When rhombohedral Ca₂OTe (space group R3̄m) is calculated with LDA, the directionally averaged hole effective mass (harmonic mean) is 0.332 m_e.

When trigonal Pb₆GaAlZr₁₀ (space group P3̄1m) is calculated with PET-MAD-S 1.6 (machine-learned potential), the elastic constant C44 is 53.74 GPa, the Hill-averaged Poisson ratio is 0.233, the v_L (polycrystal) is 4.261 km/s, the speed of sound (shear waves, polycrystal) is 2.514 km/s and the Debye temperature from elastic wave velocities is 294.6 K.

We ran GGA-PBE on MgCd2SeTe2 (space group Cm) (-1.5% uniaxial strain along [010]) (remark: doubtful: the cell isn't fully relaxed) and found that its mean atomic volume is 33.4 Å³/atom.

We ran MACE-MPA-0 (machine-learned potential) on monoclinic CoIr₇Sc₄ (space group C2/m) and found that its mean atomic volume is 16.4 Å³/atom.

We ran PBE+D3(BJ) on hexagonal GaAs (space group P6₃/mmc) and found that its density of states at the Fermi level is 0.406 states/eV per atom.

When CuCo7 (space group Cmm2) is calculated with PET-OMat-S (machine-learned potential), the E_form is 0.06 eV per atom.

We ran PBE+D3(BJ) on hexagonal CuO (space group P6₃/mmc) ((0001)-plane biaxial strain: +1%) and found that its ΔE vs. the undeformed cell is 3.570 meV per atom and its mean in-plane stress (negative in compression) is 4.302 GPa.

When monoclinic InAlScYN₄ (space group Cm) (under uniaxial strain of -2.4% in the [001] direction) is calculated with r²SCAN, the maximum first-shell Al–neighbour separation r_max is 2.150 Å and the mean strain normal to the load axis is 0.528 %.

We ran r²SCAN on Li2Pd (space group P6/mmm) and found that its N(E) within ~0.2 eV of E_F is 0.226 states/eV per atom and its average v_F is 8.976 10⁵ m/s.

When tetragonal In₃P₂As (space group I4̄m2) is calculated with GGA-PBEsol (remark: without LO-TO splitting), the highest phonon wavenumber at q = 0 (without LO–TO splitting) is 315 1/cm.

We ran GGA-PBEsol on InGaN2 (space group Pmn21) and found that its mean atomic volume is 13.3 Å³/atom.

When orthorhombic Bi₂TeO₆ (space group Cmce) is calculated with rev-vdW-DF2, the CBM effective mass is 0.46 m_e.

When cubic TaK₂SbO₆ (space group Fm3̄m) is calculated with LDA, the mean electronic dielectric constant ε_∞ is 4.531, the zero-frequency electronic refractive index (directional average) is 2.128 and the birefringence (n_e − n_o) is 0.000.

We ran PET-MAD-S 1.6 (machine-learned potential) on hexagonal ZrAl (space group P6̄m2) and found that its wavenumber of the lowest-lying optical phonon at the Brillouin zone centre (negative if imaginary) is 158.5 1/cm.

When MnP-type PtGe (space group Pnma) ((001)-plane biaxial strain: -3.6%) is calculated with MACE-MPA-0 (machine-learned potential), the mean atomic volume is 16.4 Å³/atom. Experimentally, unstrained PtGe (Pnma) has a volume of 16.14 Å³/atom (diffraction).

We ran optB88-vdW on rhombohedral PbBrI (space group R3m) and found that its calculated E_gap is 2.44 eV.

When Ba2LaTaO6 (space group C2/m) is calculated with MACE-MPA-0+D3(BJ) (machine-learned potential), the mean atomic volume is 16.3 Å³/atom.

We ran r²SCAN on Sr2AlTaO6 (space group P4/mmm) (remark: doubtful) and found that its directionally averaged hole effective mass (harmonic mean) is 1.263 m_e.

When Ruddlesden-Popper TiSr₂O₄ (space group I4/mmm) ((100)-plane biaxial strain: -1.5%) is calculated with B3LYP, the calculated minimum vertical band gap is 3.976 eV.

We ran GGA-PBEsol on tetragonal Cu₂PbS₂ (space group I4/mmm) and found that its E_form is -0.29 eV per atom.

We ran LDA on monoclinic In₂Li₂SSe₃ (space group C2) and found that its calculated minimum vertical band gap is 1.658 eV.

When monoclinic CrCuO₂ (space group C2/m) ((001)-plane biaxial strain: +1%) is calculated with PBEsol+U, the max. atomic spin moment m_s is 2.769 μB. Experiment gives CrCuO2 (R-3m) an ordered moment of 2.8 μB (for Cr, give or take 0.2, the largest moment of an elliptical helix, at 5 K, by neutron diffraction, on a single crystal).

We ran SevenNet-l3i5 (machine-learned potential) on tetragonal AlSn₂ (space group I4/mmm) (under uniaxial strain of -1.5% in the [110] direction) and found that its mean atomic volume is 24.2 Å³/atom.

We ran GGA-PBEsol on anti-CdCl2-type Cs₂O (space group R3̄m) (under biaxial strain of +2% in the (0001) plane, other dimensions fixed) and found that its static k value is 11.8.